DFT results

| Formula | Space group | System | Functional | Remark | Result | expt. |
|---|---|---|---|---|---|---|
| Fe₅Co₂Pt | R3m | +1.5% biaxial strain in the (0001) plane | DFT-PBEsol | - | strain normal to the (0001) plane -0.901 % | - |
| Cu₂CdGeSe₂Te₂ | P1 | P1 order with 67% unlike pairs | r2SCANh | doubtful: it includes the strain energy of another functional's geometry | energy relative to the C2 order 15.16 meV/atom | - |
| In₄Al₃N₇ | R3m | - | PET-OMAD-S (machine-learned potential) | - | volume 11 Å³ per atom | - |
| NaCl-type GaTe | - | - | AM05 | - | volume 24 Å³ per atom | GaTe (C2/m): volume = 29.94 Å³/atom (diffraction) |
| LuCuO2 | P63/mmc | - | DFT-r2SCAN | - | shear modulus (Hill average) 40.43 GPa; Young's modulus (Hill average) 110.6 GPa; elastic constant C11 209.0 GPa; elastic constant C12 71.11 GPa; elastic constant C13 101.2 GPa | - |
| C₄H₁₀Cl₂N₆O₄Zn | P2₁/c | - | DFT-PBEsol | without LO-TO splitting | highest zone-center phonon 3397 cm⁻¹ | - |
| Hf₂BiAs | R3̄m | - | SCAN+rVV10 | - | density of states within about 0.2 eV of the Fermi level 0.391 states/eV per atom; mean Fermi velocity 4.401 10⁵ m/s | - |
| CBrN | Pmmn | -1.6% biaxial strain in the (010) plane | HSE06+D3 | - | longest distance from N to its first shell of neighbours 1.156 Å; strain normal to the (010) plane 1.424 % | - |
| Hf₂FeCoNi₂GaAl | Pmm2 | - | DFT-r2SCAN | - | density of states within about 0.2 eV of the Fermi level 0.315 states/eV per atom; spin polarisation near the Fermi level 82.93 %; largest spin moment on one atom 1.355 μB | - |
| V₂MoO₈ | Cmm2 | +1.5% uniaxial strain along [100], other dimensions held | evGW0@PBEsol | doubtful: differences from other cells or methods may come from unequal k-meshes, smearings or other settings | calculated smallest direct gap 2.897 eV | - |
| Sc₃Cu₄ | I4/mmm | - | DFT-r2SCAN | - | density of states within about 0.2 eV of the Fermi level 0.516 states/eV per atom; spin polarisation near the Fermi level 30.21 %; largest spin moment on one atom 0.337 μB | - |
| HfS₂Br₂ | C2/m | - | rev-vdW-DF2 | - | hole mass (harmonic mean over directions) 2.178 m_e | - |
| Sn₂HgSeTe₂ | Imm2 | - | r2SCAN+SOC | - | formation energy -0.2 eV per atom | - |
| CaO₄ | P2/m | - | r2SCAN+D3(BJ) | - | density of states within about 0.2 eV of the Fermi level 0.882 states/eV per atom | - |
| IrNi₅ | P6̄2m | - | AM05+SOC | - | density of states within about 0.2 eV of the Fermi level 1.625 states/eV per atom; largest spin moment on one atom 0.676 μB; largest orbital moment on one atom, in size 0.062 μB | - |
| Pd9InSn2 | P4/mmm | - | MVS | - | density of states within about 0.4 eV of the Fermi level 0.550 states/eV per atom | - |
| Cd₆Rh₂Pt | P3̄m1 | - | SOGGA11 | - | density of states within about 0.2 eV of the Fermi level 0.418 states/eV per atom | - |
| VFeAu₄ | Cmmm | - | DFT-PBEsol | doubtful | density 15.89 g/cm³; mean distance to the nearest neighbour 2.714 Å; lattice constant a 3.971 Å; lattice constant b 11.91 Å; lattice constant c 3.951 Å; mean distance from the Au site to its 12 nearest neighbours 2.835 Å | - |
| Zn₂Fe₃Ge | R3̄m | - | WC | - | calculated band gap 0.0 eV | - |
| ordered NbSSe₀.₅Te₀.₅ | Pm | - | DFT-HSE06 | - | density of states within about 0.2 eV of the Fermi level 0.455 states/eV per atom | - |
| SrZn₂PbTe₄ | P2/m | - | TASK | doubtful: the gap is so narrow that the bands may be inverted | electron effective mass 0.15 electron masses | - |
| NaBrF₂ | R3̄m | -3.6% biaxial strain in the (0001) plane, other dimensions held | DFT-HSE06 | - | onset of strong absorption (10 per μm) 6.725 eV; reflectance at 589 nm 5.063 %; refractive index at 589 nm 1.581; extinction coefficient at 589 nm 0.000; refractive index at 193 nm 1.994; extinction coefficient at 193 nm 0.027 | - |
| Ca₃BeGe₆ | Pm | - | DFT-PBEsol | - | volume 22 Å³ per atom | - |
| Ti₂MoAl | P4/mmm | - | mBEEF | - | volume 16 Å³ per atom | - |
| V₂Ti₄C₃N₃ | P3m1 | - | r2SCAN+rVV10 | - | density of states within about 0.4 eV of the Fermi level 0.508 states/eV per atom; spin polarisation near the Fermi level 23.97 %; largest spin moment on one atom 0.614 μB | - |
| FeCo2Pb | Fm-3m | - | HISS | - | volume 15 Å³ per atom | - |
| UAu2Sn | R-3m | - | DFT-HSE06 | doubtful: it includes the strain energy of another functional's geometry | formation energy -0.5 eV per atom | - |
| Ba4Co2AuZn | P-6m2 | on the lattice of Ba4Rh2AuZn | PBEsol+DMFT | - | largest lasting moment of a d shell in the paramagnet 1.214 μB; largest instantaneous moment of a d shell 1.637 μB; mass enhancement of the quasiparticles 2.027 | - |
| C10H8N2S | P-1 | at 1.5 GPa | HISS | - | electron effective mass 2.21 electron masses | - |
| WNb₂Pt | Amm2 | on the lattice of WMo2Pt | DFT-r2SCAN | doubtful: a control may not isolate what it is meant to, or may not be quite as described | density of states within about 0.2 eV of the Fermi level 0.804 states/eV per atom | - |
| CsHg₂GaTe₄ | I222 | - | TM | - | calculated band gap 1.1 eV | - |
| RuGe₄ | P3₁21 | - | r2SCAN+rVV10 | - | volume 17 Å³ per atom | - |